L12 NbRu3 (space group Pm-3m, No. 221) | DFT (r2SCAN) | lattice constant a 3.872 Å | density 11.34 g/cm³ | mean distance to the nearest neighbour 2.738 Å | shortest distance from Ru to its first shell of neighbours 2.738 Å | longest distance from Ru to its first shell of neighbours 2.738 Å
InGa2Al2N5 (space group Imm2) | hybrid DFT (HSE06) | lattice constant a 3.201 Å | lattice constant b 16.07 Å | lattice constant c 4.535 Å | density 5.386 g/cm³ | mean distance to the nearest neighbour 1.926 Å | mean distance from Ga to its 4 nearest neighbours 1.960 Å
orthorhombic zinc silicon nitride (space group Pna2_1, No. 33), +1% biaxial strain in the (001) plane | DFT (r2SCAN) | lattice constant a 5.287 Å | lattice constant b 6.316 Å | lattice constant c 4.999 Å | density 4.834 g/cm³ | mean distance to the nearest neighbour 1.821 Å | shortest distance from Zn to its first shell of neighbours 2.044 Å [lab value: ZnSiN2 (Pna21): a = 5.246, b = 6.28, c = 5.022 Å (powder XRD, on the paper's own axes)]
PdNiO2 (palladium nickel oxide) (space group R-3m, No. 166), -1% biaxial strain in the (0001) plane | DFT (r2SCAN) | lattice constant a 2.830 Å | lattice constant c 18.01 Å | density 7.863 g/cm³ | mean distance to the nearest neighbour 1.936 Å | shortest distance from Ni to its first shell of neighbours 1.913 Å | longest distance from Ni to its first shell of neighbours 1.913 Å
intermetallic Ir2RhAl3 (space group Cmmm, No. 65) | DFT (r2SCAN) | lattice constant a 4.226 Å | lattice constant b 12.68 Å | lattice constant c 2.988 Å | density 11.79 g/cm³ | mean distance to the nearest neighbour 2.582 Å | shortest distance from Ir to its first shell of neighbours 2.587 Å
Au2 S4 Si1 Zn1 (space group Pmn2_1, No. 31), -1.2% biaxial strain in the (001) plane | hybrid DFT (HSE06) | lattice constant a 7.358 Å | lattice constant b 7.218 Å | lattice constant c 6.473 Å | density 5.947 g/cm³ | mean distance to the nearest neighbour 2.217 Å | shortest distance from S to its first shell of neighbours 2.126 Å
antifluorite magnesium silicide | DFT (r2SCAN) | lattice constant a 6.338 Å | density 2.001 g/cm³ | mean distance to the nearest neighbour 2.744 Å | mean distance from Mg to its 4 nearest neighbours 2.744 Å [lab value: a = 6.359 Å (cubic, powder, mechanically alloyed), density = 2 g/cm³ (antifluorite)]
As1 B1 Ga1 N1 (space group P-6m2, No. 187), at 1.5 GPa | HSE06+D3 | lattice constant a 3.259 Å | density 4.511 g/cm³ | mean distance to the nearest neighbour 1.882 Å | shortest distance from As to its first shell of neighbours 1.882 Å | longest distance from As to its first shell of neighbours 1.882 Å | change in volume -6.632 %
intermetallic LaIrAl5 (space group P4/mmm, No. 123) | DFT (r2SCAN) | lattice constant a 4.364 Å | lattice constant c 7.109 Å | density 5.716 g/cm³ | mean distance to the nearest neighbour 2.707 Å
As1 Cl1 Te1 (space group P3m1, No. 156) | HSE06+D3 | lattice constant a 3.877 Å | lattice constant c 6.175 Å | density 4.917 g/cm³ | mean distance to the nearest neighbour 2.745 Å
intermetallic CaPdGa2Sn (space group Fmm2, No. 42) | DFT (r2SCAN) (remark: doubtful: the k-mesh, or the interpolation on it, may be too coarse) | lattice constant a 5.940 Å | lattice constant b 5.980 Å
HfSn3O8 (hafnium tin oxide) (space group P-4m2, No. 115) | DFT (r2SCAN) | lattice constant a 3.979 Å | lattice constant c 10.41 Å | density 6.672 g/cm³ | mean distance to the nearest neighbour 2.052 Å | shortest distance from Hf to its first shell of neighbours 2.063 Å | longest distance from Hf to its first shell of neighbours 2.137 Å
BeHg3S2Se2 (space group Fmm2), -1% biaxial strain in the (001) plane | hybrid DFT (HSE06) | lattice constant a 8.062 Å | lattice constant b 8.155 Å | lattice constant c 11.59 Å | density 7.263 g/cm³ | mean distance to the nearest neighbour 2.319 Å | shortest distance from Be to its first shell of neighbours 2.102 Å
α-B (space group R-3m), at 2.5 GPa | DFT (r2SCAN) | lattice constant a 4.880 Å | lattice constant c 12.47 Å | density 2.511 g/cm³ | mean distance to the nearest neighbour 1.715 Å | shortest distance from B to its first shell of neighbours 1.661 Å | longest distance from B to its first shell of neighbours 2.001 Å [lab value: B (α-rhombohedral, R-3m) at ambient pressure: a = 4.908, c = 12.567 Å (hexagonal cell), density = 2.46 g/cm³ (293 K)]
intermetallic TiPt6Pd (space group P4/mmm, No. 123), at 5 GPa | DFT (r2SCAN) | lattice constant a 5.521 Å | lattice constant c 3.886 Å | density 18.57 g/cm³ | mean distance to the nearest neighbour 2.732 Å | shortest distance from Pt to its first shell of neighbours 2.714 Å | longest distance from Pt to its first shell of neighbours 2.806 Å
Be2Zn3Se5 (space group R3m) | DFT (r2SCAN) | lattice constant a 3.866 Å | lattice constant c 47.58 Å | density 4.925 g/cm³ | mean distance to the nearest neighbour 2.330 Å
NaCaLaF6 (sodium calcium lanthanum fluoride) (space group P3, No. 143), -1% biaxial strain in the (0001) plane | DFT (r2SCAN) | lattice constant a 5.995 Å | lattice constant c 3.789 Å | density 4.449 g/cm³ | mean distance to the nearest neighbour 2.315 Å | shortest distance from Na to its first shell of neighbours 2.287 Å | longest distance from Na to its first shell of neighbours 2.322 Å
intermetallic CrRh2 (space group P6_3/mmc, No. 194) | DFT (PBEsol) | lattice constant a 2.640 Å | lattice constant c 12.74 Å | density 11.13 g/cm³ | mean distance to the nearest neighbour 2.513 Å
Zn3Ga2Se6 (zinc gallium selenide) (space group R3, No. 146) | DFT (r2SCAN) | lattice constant a 6.867 Å | lattice constant c 19.36 Å | density 5.101 g/cm³ | mean distance to the nearest neighbour 2.408 Å | shortest distance from Se to its first shell of neighbours 2.372 Å | longest distance from Se to its first shell of neighbours 2.516 Å
intermetallic TaRh (space group P4/mmm, No. 123) | DFT (r2SCAN) | lattice constant a 2.857 Å | lattice constant c 3.825 Å | density 15.10 g/cm³ | mean distance to the nearest neighbour 2.782 Å | mean distance from Ta to its 12 nearest neighbours 2.807 Å
Cl1 Li4 N1 (space group R-3m, No. 166), -1% biaxial strain in the (0001) plane | DFT (PBEsol) | lattice constant a 3.576 Å | lattice constant c 19.71 Å | density 1.763 g/cm³ | mean distance to the nearest neighbour 2.059 Å | shortest distance from N to its first shell of neighbours 1.905 Å | longest distance from N to its first shell of neighbours 2.079 Å [lab value: unstrained Cl1 Li4 N1 (R-3m): a = 3.662, c = 19.772 Å (powder)]
Ba2AuAs (barium gold arsenide) (space group Fm-3m, No. 225) | hybrid DFT (HSE06) | lattice constant a 7.995 Å | density 7.104 g/cm³ | mean distance to the nearest neighbour 3.462 Å
Ga1 O1 P1 S3 (space group P1, No. 1), +2.4% uniaxial strain along [001] | DFT (r2SCAN) | lattice constant a 5.300 Å | lattice constant b 5.628 Å | lattice constant c 5.815 Å | density 2.751 g/cm³ | mean distance to the nearest neighbour 1.856 Å | shortest distance from S to its first shell of neighbours 2.044 Å
Zr2CO (space group R-3m) | DFT (r2SCAN) | lattice constant a 3.282 Å | lattice constant c 16.29 Å | density 6.901 g/cm³ | mean distance to the nearest neighbour 2.300 Å | shortest distance from Zr to its first shell of neighbours 2.268 Å | longest distance from Zr to its first shell of neighbours 2.397 Å